{"compound": "InBN2", "space_group": "P3m1", "system": "at 6 GPa", "method": "HSE06", "calculated smallest direct gap [eV]": 1.866}
{"compound": "ordered In₀.₅Al₀.₅P", "space_group": "P4̄m2", "system": "-1% uniaxial deformation along [001]", "observed": "In0.5Al0.5P (zincblende random alloy, F-43m): smallest direct gap = 2.6 eV (film, low-temperature optical absorption)", "method": "HSE06", "calculated smallest direct gap [eV]": 2.553}
{"compound": "Ge5Si3", "space_group": "Cm", "system": "+3% biaxial strain in the (001) plane", "method": "GFN1-xTB (tight binding)", "remark": "doubtful: the gap is so narrow that the bands may be crossed or inverted", "calculated smallest direct gap [eV]": 0.250}
{"compound": "ordered Ge₀.₂₅Si₀.₇₅O₂", "space_group": "P4̄", "system": "+2.4% (001) biaxial strain", "method": "HSE06@PBE", "calculated smallest direct gap [eV]": 7.026}